InAlBP<sub>3</sub> (Pmn2<sub>1</sub>, orthorhombic) was studied in PET-OMAD-S (machine-learned potential), where its V/N equals 18 Å^3/atom.
Experiment gives unstrained MgTe (P63mc) a volume of 32.42 Å³/atom (diffraction). Within BLYP, wurtzite MgTe (P6<sub>3</sub>mc, hexagonal) (under uniaxial strain of -3% in the [11-20] direction) is found to have a V/N of 36 Å^3/atom.